Simulation summary

At the r²SCAN+U level, YTiO3 (Cc) shows a net magnetic moment of 0.00 μB per atom. Measurements on YTiO3 (orthorhombic GdFeO3-type perovskite, Pnma) find a saturation moment per atom of 0.16 μB (single crystal, magnetometry). At the r2SCAN level, BiZnTi (I4/mmm) shows a net magnetic moment of 0.10 μB per atom. At the r²SCAN+rVV10 level, C₂₀H₃₆Cl₂CuN₁₂O₈ (P1̄) shows a net magnetic moment of 0.01 μB per atom. According to r2SCAN, Eu₂O₅C (Cmcm) has a net magnetic moment of 1.50 μB per atom. According to r²SCAN+U, Y2FeCrO6 (P21/c) has a net magnetic moment of 0.20 μB per atom. According to r2SCAN, TiCrN₂ (R3̄m) has a net magnetic moment of 0.51 μB per atom. According to r2SCAN, BaAg2GaF8 (P-1) has a net magnetic moment of 0.00 μB per atom. According to r2SCAN, FeHf₂ (I4/mcm) has a net magnetic moment of 0.00 μB per atom.